Computed values

crystal & symmetry & case & expt. & theory & remark & result \\
\hline
tetragonal zinc orthosilicate (Zn$_2$SiO$_4$) & I$\bar{4}$2d & substitutional hydrogen on the oxygen site, 1-in-16 replacement & - & DFT (LDA) & - & total spin magnetic moment of the cell 0.963 μ_B; maximum spin magnetic moment on a single atom 0.149 μ_B \\
orthorhombic BiLuO$_3$ & Pnma & substitutional titanium on the bismuth site, with 25% titanium & - & DFT-PBEsol & - & total spin magnetic moment of the cell 1 μ_B; maximum spin magnetic moment on a single atom 0.134 μ_B \\
orthorhombic TaAgCaS$_4$ & Cmcm & substitutional antimony on the calcium site, 1-in-4 replacement & - & vdW-DF-cx & doubtful & total spin magnetic moment of the cell 0.337 μ_B; maximum spin magnetic moment on a single atom 0.144 μ_B \\
monoclinic OsBa$_2$HO$_6$ & Cm & neutral vacancy on the oxygen sublattice (site 1 of 5), 30-atom host supercell & - & mTASK & not the ground state & total spin magnetic moment of the cell 3.001 μ_B; maximum spin magnetic moment on a single atom 0.692 μ_B \\
Sc3CoIn2 & P4/mmm & neutral Co vacancy, 24-atom cell & - & DFT-PBEsol & doubtful & total spin magnetic moment of the cell 0.354 μ_B \\
monoclinic ZnCuP$_2$O$_7$ & C2 & substitutional nitrogen on the oxygen site (site 1 of 4), 1-in-28 replacement & - & DFT-r2SCAN & - & total spin magnetic moment of the cell 5 μ_B; maximum spin magnetic moment on a single atom 0.754 μ_B \\
corundum-type In2O3 & R-3c & Au substituting for In, 6.25% Au & - & DFT-r2SCAN & - & total spin magnetic moment of the cell 2 μ_B; maximum spin magnetic moment on a single atom 0.886 μ_B \\
rhombohedral Al$_6$InSb$_7$ & R3m & substitutional mercury on the indium site, 1-in-4 replacement & - & DFT (LDA) & doubtful & total spin magnetic moment of the cell 0.399 μ_B; maximum spin magnetic moment on a single atom 0.039 μ_B \\
monoclinic V$_3$MgO$_4$F$_4$ & Pm & neutral vacancy on the oxygen sublattice (site 3 of 4), 24-atom host supercell & - & DFT-PBEsol & - & total spin magnetic moment of the cell 12 μ_B; maximum spin magnetic moment on a single atom 2.137 μ_B \\
LiYB4H16 & P-42m & neutral H interstitial, 44-atom cell & - & r²SCAN+rVV10 & - & total spin magnetic moment of the cell 1 μ_B; maximum spin magnetic moment on a single atom 0.352 μ_B \\
trigonal MnTiTe$_4$ & P$\bar{3}$m1 & substitutional niobium on the titanium site, 1-in-4 replacement & - & DFT-HSE06 & doubtful & total spin magnetic moment of the cell 12.06 μ_B \\
triclinic MnRbO$_2$ & P$\bar{1}$ & substitutional nitrogen on the oxygen site (site 4 of 6), 1-in-12 replacement & - & rev-vdW-DF2+U & not the ground state & total spin magnetic moment of the cell 23 μ_B; maximum spin magnetic moment on a single atom 3.875 μ_B \\
epsilon-indium(II) selenide & - & substitutional boron on the selenium site (site 2 of 2), 1-in-16 replacement & - & optB86b-vdW & - & total spin magnetic moment of the cell 0.997 μ_B; maximum spin magnetic moment on a single atom 0.204 μ_B \\
Ga2Ge2O7 & P21/c & Cr substituting for Ge, 1 in 8 & - & DFT-r2SCAN & - & total spin magnetic moment of the cell 2 μ_B \\
orthorhombic GaCd$_2$AgS$_4$ & Pmn2$_1$ & substitutional carbon on the sulfur site (site 1 of 3), 1-in-16 replacement & - & r²SCAN+rVV10 & - & total spin magnetic moment of the cell 2 μ_B; maximum spin magnetic moment on a single atom 0.854 μ_B \\
YBiCl6 & C2 & S substituting for Cl (site 2 of 3), 1 in 24 & - & r²SCAN+D3(BJ) & - & total spin magnetic moment of the cell 1 μ_B \\
pyrite-type stannic oxide & Pa$\bar{3}$ & substitutional tungsten on the tin site, 1-in-8 replacement & - & DFT-PBEsol & doubtful: the moment doesn't fit the electron count, so bands are partly filled on this k-mesh & total spin magnetic moment of the cell 1.5 μ_B; maximum spin magnetic moment on a single atom 0.932 μ_B \\
CsK4CuO2Se & P4/mmm & Zn substituting for Cu, 1 in 4 & - & r²SCAN+D4 & doubtful: the moment doesn't fit the electron count, so bands are partly filled on this k-mesh & total spin magnetic moment of the cell 0.750 μ_B; maximum spin magnetic moment on a single atom 0.034 μ_B \\
rhombohedral TaLaBa$_2$O$_6$ & R$\bar{3}$ & substitutional strontium on the lanthanum site, 1-in-4 replacement & - & DFT-r2SCAN & - & total spin magnetic moment of the cell 1 μ_B; maximum spin magnetic moment on a single atom 0.063 μ_B \\
KCuHfS3 & Cmcm & Nb substituting for Hf, 1 in 6 & - & AM05 & - & total spin magnetic moment of the cell 0.998 μ_B; maximum spin magnetic moment on a single atom 0.673 μ_B \\
YInO3 & P63cm & Pb substituting for Y (site 2 of 2), 1 in 6 & - & DFT-PBEsol & - & total spin magnetic moment of the cell 0.938 μ_B; maximum spin magnetic moment on a single atom 0.225 μ_B \\
Al3B3P4As2 & P3m1 & neutral B vacancy (next to 4 P), 48-atom cell & - & DFT-HSE06 & doubtful & total spin magnetic moment of the cell 0.500 μ_B; maximum spin magnetic moment on a single atom 0.053 μ_B \\
In$_4$GaAlP$_6$ & P3m1, trigonal & neutral P vacancy (VP) (site 4 of 6), 48 atoms/cell & - & MS-B86bl & doubtful & total spin magnetic moment of the cell 0.333 μ_B; maximum spin magnetic moment on a single atom 0.053 μ_B \\
tetragonal iron hemiboride & - & - & ordered moment = 1.9 μB (tetragonal CuAl2-type, for Fe) & DFT-r2SCAN & - & total spin magnetic moment of the cell 37.04 μ_B; maximum spin magnetic moment on a single atom 2.495 μ_B \\